Simulation summary

crystal; symmetry; case; theory; remark; result; observed
CsAsF4; C2; -; DFT (PBEsol); -; effective mass of electrons 1.47 m0; -
Zr2Pd9Cu; P4/mmm, No. 123; neutral palladium vacancy (site 4 of 4), 24-atom cell, chemical potentials of the pure elements; rMS-RPBEl; doubtful: it includes the strain energy of another functional's geometry; formation enthalpy 1.80 eV; -
KNaLiRhH6; F-43m; -; DFT (PBEsol); -; E_f -0.37 eV/atom; -
Si; Ia-3; Ni substituting for Si, 1 in 64; SevenNet-l3i5 (machine-learned potential); -; energy of substitution -0.41 eV; -
Y2Sc2Cu4O4TeSe3; I4mm; -; DFT (r2SCAN); -; effective mass of electrons 1.79 m0; -
NbCr2Se6; C2/m; sheet, 2 layers; vdW-DF2; -; "near-Fermi-level density of states (DOS, window half-width ≈ 0.2 eV) 0.416 states/eV per atom; spin polarisation near the Fermi level 60.51 %; largest single-site spin moment (m_max) 2.644 μ_B"; -
BaPd2SnSb; P21/m, No. 11; (010) face, 4.7-Å-thick slab; HISS; -; near-Fermi-level density of states (DOS, window half-width ≈ 0.2 eV) 0.585 states/eV per atom; -
theta-alumina; -; (100) face, 17.2-Å-thick slab; DFT (r2SCAN); -; IP 7.11 eV; -
Ga8BiSe7; Aem2, No. 39; two widely spaced dopants; HSE06+D3(BJ); doubtful; computed largest energy gap near the Fermi level 1.256 eV; -
Sn3P4; R-3m, No. 166; (11-20) face, 8.2-Å-thick slab; HISS; -; computed Eg^dir 0.457 eV; -
MgCd4Te5; R3m; Sb substituting for Te (site 4 of 5), 1 in 20; DFT (r2SCAN); doubtful: the moment doesn't fit the electron count, so bands are partly filled on this k-mesh; "computed largest energy gap near the Fermi level 1.059 eV; computed energy gap between occupied and unoccupied states 0.000 eV"; -
SnCoGe; F-43m, No. 216; (110) face, 14.5-Å-thick slab; DFT (r2SCAN); -; γ_surf 1.03 J/m²; -
CoTeI; -; neutral iodine vacancy in a sheet, 36-atom supercell; DFT (PBEsol); doubtful; IP 4.52 eV; -
2H-germanium; -; -; DFT (PBEsol); -; atomic volume 22.9 Å^3/atom; Ge (Fd-3m): volume 22.63 Å³/atom (diffraction)
WMoSe2Te2; Cm; sheet, 2 layers; rVV10; doubtful; IP 4.98 eV; -
Al3B2As5; R3m, No. 160; -; hybrid DFT (HSE06); -; "computed largest energy gap near the Fermi level 1.216 eV; computed energy gap between occupied and unoccupied states 1.216 eV"; -
BaBi2O6; P-31m, No. 162; (10-11) face, 11.1-Å-thick slab; hybrid DFT (HSE06); -; computed Eg^dir 2.778 eV; bulk BaBi2O6 (PbSb2O6 type, P-31m): band gap 1.93 eV
Ga6Al2P5Sb3; R3m, No. 160; neutral aluminum vacancy (site 2 of 2), 48-atom cell, chemical potentials of the pure elements; DFT (PBEsol); -; formation enthalpy 1.28 eV; -
ZrTiAs2Te2; Imm2, No. 44; neutral arsenic on the titanium site, 30-atom cell, chemical potentials of the pure elements; DFT-LDA; doubtful: it includes the strain energy of another functional's geometry; formation enthalpy 3.60 eV; -
Ti4In3; P63/m, No. 176; -; hybrid DFT (HSE06); doubtful: it includes the strain energy of another functional's geometry; E_f -0.10 eV/atom; -
La2CrO6; C2/c, No. 15; nitrogen dopant on an oxygen site (site 3 of 3), substituted fraction x = 1/24; hybrid DFT (HSE06); -; "computed largest energy gap near the Fermi level 2.396 eV; computed energy gap between occupied and unoccupied states 2.396 eV; total magnetization of the cell 1 μ_B; largest single-site spin moment (m_max) 0.796 μ_B"; undoped La2CrO6 (C2/c): band gap 2.39 eV (powder, diffuse reflectance absorption edge)
CaZnO2; P3121, No. 152; (10-10) face, 15.7-Å-thick slab; hybrid DFT (HSE06); -; computed Eg^dir 3.727 eV; -
Nb7Rh6; R-3m, No. 166; (10-11) face, 13.3-Å-thick slab; EV93; -; E_vac − EF 3.67 eV; -
B2 iron monosilicide; -; gallium dopant on a silicon site, substituted fraction x = 1/16; DFT-LDA; doubtful: it includes the strain energy of another functional's geometry; energy of substitution 0.62 eV; -